Calculated properties

HSE06 run on RbTlPdF3Br [Pm], -2% biaxial strain in the (001) plane finished: theoretical min. direct gap = 2.844 eV
HSE06 run on GaAl2N3 [I-4m2], ε_[001] = -1.5%, uniaxial finished: theoretical min. direct gap = 4.648 eV; vs observed: GaAl2N3 (alloy, P63mc): band gap = 4.87 eV (film, optical transmittance and reflectance)
r2SCANh run on GeSi2 [P-3m1], (0001) plane strained biaxially by -0.5% finished: theoretical min. direct gap = 2.072 eV
DD-r2SCANH run on MgHgS2 [Pmc21] finished: theoretical min. direct gap = 2.596 eV
SCAN0 run on Ca3SiO [Imma], +2% biaxial strain in the (001) plane finished: theoretical min. direct gap = 1.282 eV; vs observed: unstrained Ca3SiO (Imma): band gap = 0.87 eV (powder, diffuse reflectance)
r2SCAN+D3(BJ) run on ScAlTa2O8 [Imm2] finished: theoretical min. direct gap = 3.339 eV
HSE06 run on HfPbSi2O8 [I-4m2] finished: theoretical min. direct gap = 3.125 eV
HSE06 run on GeSi3 [R3m] finished: theoretical min. direct gap = 1.814 eV
HSE06 run on magnesium hafnate [R-3] finished: theoretical min. direct gap = 6.763 eV
GW (G0W0@PBE) run on ordered MgS0.5Se0.5 [R-3m], (0001) plane strained biaxially by -1% finished: theoretical min. direct gap = 4.093 eV
HSE06 run on CaRuO4 [I4_1/a] finished: theoretical min. direct gap = 2.209 eV, largest local spin magnetic moment μ_spin = 0.949 Bohr magnetons
r2SCAN run on ordered AgGe0.5Si0.5Te2 [Fmm2] finished: theoretical min. direct gap = 0.236 eV